AgCuHgGeSe4 (I-4), -1% biaxial strain in the (100) plane
functional: DFT (r2SCAN)
c-axis lattice parameter: 11.22 Å
D_calc: 6.403 g/cm³
average nearest-neighbor distance: 2.460 Å
minimum first-shell distance around Ag: 2.618 Å
distance from silver to the furthest atom in its first coordination sphere: 2.623 Å
lattice strain Δd/d0 of the (100) planes: 1.359 %

delta′-Ti2N, -2% biaxial strain in the (100) plane
functional: DFT (r2SCAN)
c-axis lattice parameter: 8.676 Å
D_calc: 4.965 g/cm³
average nearest-neighbor distance: 2.027 Å
minimum first-shell distance around N: 2.026 Å
distance from nitrogen to the furthest atom in its first coordination sphere: 2.096 Å
lattice strain Δd/d0 of the (100) planes: 1.300 %
measured: unstrained Ti2N (P42/mnm): density = 4.91 g/cm³ (X-ray density); unstrained Ti2N (α, tetragonal, I41/amd): a = 4.14, c = 8.805 Å

BaNiF6 (R-3m), +2% uniaxial strain along [1-100]
functional: DFT (r2SCAN)
c-axis lattice parameter: 6.948 Å
D_calc: 4.734 g/cm³
average nearest-neighbor distance: 1.904 Å
minimum first-shell distance around F: 1.777 Å
distance from fluorine to the furthest atom in its first coordination sphere: 1.778 Å
average lateral strain: -0.521 %

Ba2As (I4/mmm)
functional: DFT (PBEsol)
c-axis lattice parameter: 17.80 Å
D_calc: 5.425 g/cm³
average nearest-neighbor distance: 3.309 Å
minimum first-shell distance around Ba: 3.267 Å
distance from barium to the furthest atom in its first coordination sphere: 3.593 Å
measured: a = 5.13, c = 17.36 Å (diffraction)

Ag2CoSnS4 (I-42m), +0.8% biaxial strain in the (100) plane
functional: hybrid DFT (HSE06)
c-axis lattice parameter: 12.25 Å
D_calc: 4.683 g/cm³
average nearest-neighbor distance: 2.413 Å
minimum first-shell distance around S: 2.350 Å
distance from sulfur to the furthest atom in its first coordination sphere: 2.570 Å
lattice strain Δd/d0 of the (100) planes: -1.161 %

tetragonal PbTiO3, +1% uniaxial strain along [100]
functional: DFT (r2SCAN)
remark: doubtful: two programs disagree under PBEsol
c-axis lattice parameter: 4.425 Å
minimum first-shell distance around O: 1.742 Å
measured: unstrained PbTiO3 (tetragonal, P4mm): a = 3.904, c = 4.151 Å

Cu2GaBS4 (I-4), +1.5% uniaxial strain along [100]
functional: hybrid DFT (HSE06)
c-axis lattice parameter: 9.755 Å
D_calc: 4.207 g/cm³
average nearest-neighbor distance: 2.080 Å
minimum first-shell distance around Ga: 2.288 Å
distance from gallium to the furthest atom in its first coordination sphere: 2.290 Å
average lateral strain: -0.498 %

SrHgAsI (R-3m)
functional: r2SCAN+D3(BJ)
remark: doubtful
c-axis lattice parameter: 43.77 Å

CaCuNiGa2 (I-4m2)
functional: DFT (r2SCAN)
remark: doubtful: two programs disagree under PBEsol
c-axis lattice parameter: 9.893 Å

AgAsCO (P2_1/m)
functional: r2SCAN+D3(BJ)
remark: doubtful
c-axis lattice parameter: 6.234 Å

SrB2PtO6 (R-3), +2% biaxial strain in the (11-20) plane
functional: DFT (r2SCAN)
c-axis lattice parameter: 17.24 Å
D_calc: 5.631 g/cm³
average nearest-neighbor distance: 1.557 Å
minimum first-shell distance around B: 1.376 Å
distance from boron to the furthest atom in its first coordination sphere: 1.384 Å
lattice strain Δd/d0 of the (11-20) planes: -1.569 %

CaFe2Si2 (I4/mmm), -2% uniaxial strain along [100]
functional: DFT (r2SCAN)
c-axis lattice parameter: 10.55 Å
D_calc: 4.452 g/cm³
average nearest-neighbor distance: 2.479 Å
minimum first-shell distance around Fe: 2.352 Å
distance from iron to the furthest atom in its first coordination sphere: 2.383 Å
average lateral strain: 0.725 %
measured: unstrained CaFe2Si2 (I4/mmm): c = 10.185 Å (powder X-ray diffraction)

Ba2CN2F2 (P-3m1)
functional: DFT (r2SCAN)
remark: doubtful: two programs disagree under PBEsol
c-axis lattice parameter: 8.611 Å

MgZnO2 (P-6m2), +2% biaxial strain in the (10-10) plane
functional: DFT (r2SCAN)
c-axis lattice parameter: 4.361 Å
D_calc: 4.460 g/cm³
average nearest-neighbor distance: 1.999 Å
minimum first-shell distance around Mg: 1.997 Å
distance from magnesium to the furthest atom in its first coordination sphere: 2.181 Å
lattice strain Δd/d0 of the (10-10) planes: -2.433 %

RbK2AgO2 (I4/mmm)
functional: DFT (r2SCAN)
remark: doubtful: two programs disagree under PBEsol
c-axis lattice parameter: 9.529 Å
average of the 2 shortest interatomic distances from the Rb site: 2.763 Å

scheelite-type HfSiO4 (I4_1/a), +1.2% biaxial strain in the (110) plane
functional: DFT (r2SCAN)
c-axis lattice parameter: 10.59 Å
D_calc: 7.591 g/cm³
average nearest-neighbor distance: 1.731 Å
minimum first-shell distance around Si: 1.650 Å
distance from silicon to the furthest atom in its first coordination sphere: 1.658 Å
lattice strain Δd/d0 of the (110) planes: -0.811 %
measured: unstrained HfSiO4 (scheelite type, I41/a): a = 4.719, c = 10.433 Å, density = 7.76 g/cm³